PET-MAD-S 1.6 (machine-learned potential) gives Rh2ZnIn (space group P4/mmm) (remark: without LO-TO splitting) an ω_max(Γ) of 204 cm-1. DFT-HSE06 gives Au2 F6 Ti1 (space group P3̄1m) (remark: doubtful: it relaxed to a cell whose proportions differ from the given one's by over 8%) a lowest optical phonon frequency at Γ (imaginary shown as negative) of 12.96 cm-1. rSCAN gives Hf1 N4 V3 (space group Pmm2) (on the lattice of HfNb3N4) a magnetization M of 0.29 Bohr magnetons per atom. DFT-r2SCAN predicts that Al1 Cu1 Ir1 Ni1 (space group F4̄3m) has a formation energy of -0.41 eV/atom. DFT-HSE06 gives Hf2 N1 Se1 (space group R3m) a computed electronic band gap of 0.00 eV. DFT-HSE06 gives Ga4 Lu2 Mn3 Ni1 (space group C222) (remark: not the ground state) a magnetization M of 1.21 Bohr magnetons per atom. PET-OMAD-S (machine-learned potential) predicts that CaZr2Ir2 (space group I4/mmm) (+3% biaxial strain in the (001) plane, other dimensions held) has an energy difference ΔE with respect to the unstrained lattice of 30.27 meV atom⁻¹ and a half-trace of the in-plane stress tensor (compression negative) of 7.055 GPa. MACE-MPA-0 (machine-learned potential) predicts that Au1 Ge2 Zr1 (space group P4/nmm) has a lowest optical phonon frequency at Γ (imaginary shown as negative) of 19.93 cm-1. DFT-HSE06 gives Cu2 Fe1 Ga4 (space group I4/mmm) a bulk modulus K of 116 GPa. DFT-r2SCAN predicts that Au1 In2 Sn1 (space group Pm) has an average DOS within approximately ±0.2 eV of the Fermi level of 0.371 states/eV per atom, a mean Fermi speed of 9.319 10⁵ m/s, a ħω_p (directional average) of 6.824 eV and an orientationally averaged ρλ figure of merit of 12.15 10⁻¹⁶ Ω m². PET-MAD-S 1.6 (machine-learned potential) gives F8 In1 Pd2 (space group C2/m) (remark: without LO-TO splitting) an ω_max(Γ) of 584 cm-1. AM05 predicts that Ga1 O6 P1 Sr2 (space group Fm3̄m) has a computed minimum direct band gap of 1.078 eV. AM05 gives Zr3N4 (space group R-3m) a computed electronic band gap of 0.93 eV. When Zr3N4 (phase not stated) is measured, the band gap is 2.2 eV (approximate value). DFT-HSE06 gives ordered In₀.₂₅Al₀.₇₅Sb₀.₂₅As₀.₇₅ (space group P3m1) (-3% biaxial strain in the (10-10) plane) a lowest optical phonon frequency at Γ (imaginary shown as negative) of 34.85 cm-1. PBE0+SOC predicts that AgLiAl2Se4 (space group I-4) has a single-crystal elastic constant C44 of 27.81 GPa, a maximum phonon frequency at Γ (simulation cell) of 370.4 cm-1, a Hill-averaged Poisson ratio of 0.317, a polycrystalline longitudinal sound velocity of 4.192 km/s, a v_t (polycrystal) of 2.172 km/s and a θ_D from the mean sound velocity of 251.1 K. DFT-PBEsol gives Ag2 Se1 (space group P3̄m1) a volume of 19.5 Å3/atom. Experimentally, Ag2 Se1 (P212121) has a volume of 19.80 Å³/atom (diffraction). HSE06+D3 gives XeF2 (space group I4/mmm) (at 6 GPa) (remark: without LO-TO splitting) an ω_max(Γ) of 535 cm-1. DD-RSH-CAM predicts that chalcopyrite AgGaTe₂ (+1.2% shear strain between [100] and [001]) has a computed minimum direct band gap of 1.347 eV. In experiments on unstrained AgGaTe2 (chalcopyrite, I-42d), the band gap is 1.32 eV (direct). PET-OMat-S (machine-learned potential) predicts that Ag1 Cu2 Sn1 (space group Amm2) has a G_Hill of 22.04 GPa, a Young's modulus (Voigt–Reuss–Hill average) of 61.28 GPa, a Hill-averaged Poisson ratio of 0.390, a polycrystalline longitudinal sound velocity of 3.683 km/s, a v_t (polycrystal) of 1.563 km/s and a θ_D from the mean sound velocity of 207.6 K. DFT (LDA) predicts that Hf1 Ir1 Mn1 Rh1 (space group F4̄3m) has a formation energy of -0.47 eV/atom. DFT-r2SCAN predicts that ordered CdGe₀.₅Si₀.₅As₂ (space group I4̄) has a hole effective mass m_h* harmonically averaged over directions of 0.106 m0. r2SCAN+rVV10 gives Cd1 Cr1 F6 (space group R3̄) a magnetization M of 0.25 Bohr magnetons per atom. HSE06+BSE gives Mn1 Nb2 O6 (space group C2/m) an index of refraction n at a wavelength of 589 nm accounting for electron-hole attraction of 2.177. DFT-r2SCAN gives wolframite-type NiMoO4 (space group P2/c) (+2.4% uniaxial strain along [100], other dimensions held) (remark: not the ground state) a highest spin magnetic moment among all atomic sites of 1.664 Bohr magnetons, an energy difference ΔE with respect to the unstrained lattice of 4.408 meV atom⁻¹ and a tension-positive uniaxial stress of 5.523 GPa. Experiment gives unstrained NiMoO4 (C2/m) an ordered moment of 1.45 μB (for Ni, 1.5 K, neutron powder diffraction). DFT-PBEsol gives ordered Sc₀.₈In₀.₂N (space group I4/m) a hole effective mass m_h* harmonically averaged over directions of 0.439 m0, a G_Hill of 142.1 GPa, a Young's modulus (Voigt–Reuss–Hill average) of 346.3 GPa, a single-crystal elastic constant C11 of 379.7 GPa and a single-crystal elastic constant C12 of 112.9 GPa. N12 gives As1 Cd1 P1 Sn1 (space group I2₁2₁2₁) a lowest optical phonon frequency at Γ (imaginary shown as negative) of 53.21 cm-1. DFT-HSE06 gives ordered Mg₀.₅Hg₀.₅Te (space group P3m1) a formation energy of -0.66 eV/atom. PET-OMAD-S+D3(BJ) (machine-learned potential) gives Se5 Zr1 (space group Cmcm) (-1.6% uniaxial strain along [001]) a lowest optical phonon frequency at Γ (imaginary shown as negative) of 31.73 cm-1. PBEsol+D3 gives As1 Au1 Cu2 Te4 (space group I4̄2m) a computed electronic band gap of 0.00 eV. DFT-r2SCAN gives TiNiGe (space group Pnma) (+0.75% biaxial strain in the (001) plane) (remark: without LO-TO splitting) an ω_max(Γ) of 306 cm-1. r2SCAN+SOC gives LaRu (space group Pm-3m) a volume of 22.4 Å3/atom. r2SCAN+D3(BJ)-ATM gives Br6 In1 Li1 Na2 (space group R3) an electron effective mass of 0.73 m0.